DFT results

Y2Ru2O7 in Fd-3m (-1% biaxial strain in the (001) plane) was studied in MACE-MPA-0 (machine-learned potential), where its cell volume per atom equals 12.1 A^3/atom.
rhombohedral Ni6SiGe in R-3m (+0.5% uniaxial strain along [0001]) was studied in DFT-r2SCAN, where its cell volume per atom equals 10.8 A^3/atom.
Within MACE-MPA-0 (machine-learned potential), tetragonal LaNiRuGe2 in I-4m2 is found to have a cell volume per atom of 18.3 A^3/atom.
tetragonal Y2As in P4/nmm was studied in DFT-HSE06, where its cell volume per atom equals 24.7 A^3/atom.
tetragonal SrAgTeCl in P4/nmm was studied in TPSS, where its cell volume per atom equals 26.8 A^3/atom.
Within MACE-MPA-0 (machine-learned potential), B20 manganese monosilicide is found to have a cell volume per atom of 11.8 A^3/atom. When it is measured, the volume is 11.82 Å³/atom (diffraction).
Li3MgMo2Pd18 in I4mm was studied in SevenNet-0 (machine-learned potential), where its cell volume per atom equals 15.2 A^3/atom.
Within SOGGA, tetragonal Ti5Mo4Ni in P4/mmm is found to have a cell volume per atom of 14.8 A^3/atom.
Within PET-MAD-S 1.6+D3(BJ) (machine-learned potential), LaY3Hf4O14 in R-3m (-1% biaxial strain in the (0001) plane) is found to have a cell volume per atom of 13.0 A^3/atom.
hexagonal HgScAu in P-62m was studied in HISS, where its cell volume per atom equals 20.1 A^3/atom.
Within DFT-r2SCAN, hexagonal Y6PdIn2 in P-62m is found to have a cell volume per atom of 28.3 A^3/atom.
Within r2SCAN+D3(BJ)-ATM, orthorhombic Ti2W10Al3Cu in Fmm2 (+4.5% biaxial strain in the (001) plane) is found to have a cell volume per atom of 16.2 A^3/atom.
Within PET-OMat-S (machine-learned potential), open-framework silicon (Si24) (+1.6% uniaxial strain along [001]) is found to have a cell volume per atom of 22.2 A^3/atom. Experimentally, unstrained Si (Fd-3m) has a volume of 20.02 Å³/atom (diffraction).
tetragonal V3MoC4 in P4/mmm was studied in GFN1-xTB (tight binding), where its cell volume per atom equals 9.0 A^3/atom.
orthorhombic CoPt2Cu3 in Pmmm (+1.5% biaxial strain in the (001) plane) was studied in DFT-r2SCAN, where its cell volume per atom equals 13.1 A^3/atom.
TaFe6Ga in P4/mmm (-1.5% uniaxial strain along [001]) was studied in DFT-PBEsol, where its cell volume per atom equals 11.9 A^3/atom.